Calculated properties

With DFT-PBEsol, we obtain for Heusler TiCo2Sn (1.5 GPa) a net spin moment of 0.50 μB per atom. Experimentally, TiCo2Sn (Fm-3m) at ambient pressure has a saturation moment per atom of 0.48 μB. Calculations on MoCo (#166) with DFT-PBE (remark: not the ground state) yield a net spin moment of 0.27 μB per atom. With DFT-PBEsol, we obtain for inverse Heusler Fe2NiSi (5 GPa) a net spin moment of 1.09 μB per atom. When Fe2NiSi (inverse Heusler, Hg2CuTi type, F-43m) at ambient pressure is measured, the saturation moment per atom is 1.025 μB (SQUID magnetometry). Calculations on V3Au (#223) (at the lattice parameters of V3Co) with DFT-PBEsol yield a net spin moment of 0.00 μB per atom. With DFT (r2SCAN), we obtain for MnZnS2 (#8) ((010) in-plane biaxial strain of +2%, no out-of-plane cell relaxation) a net spin moment of 0.00 μB per atom. With DFT (r2SCAN), we obtain for L12 PtNi3 (Pm-3m) a net spin moment of 0.71 μB per atom. Experiment gives PtNi3 (Pm-3m) a saturation moment per atom of 0.415 μB (Cu3Au type, 0 K, ordered state). Calculations on NiClI (#160) (2 GPa) with PBE+D3(BJ) yield a net spin moment of 0.65 μB per atom. Calculations on Nb2CrMnP2 (#31) ([100], [010] shear strain component = +4.5%) with DFT-PBEsol yield a net spin moment of 0.46 μB per atom.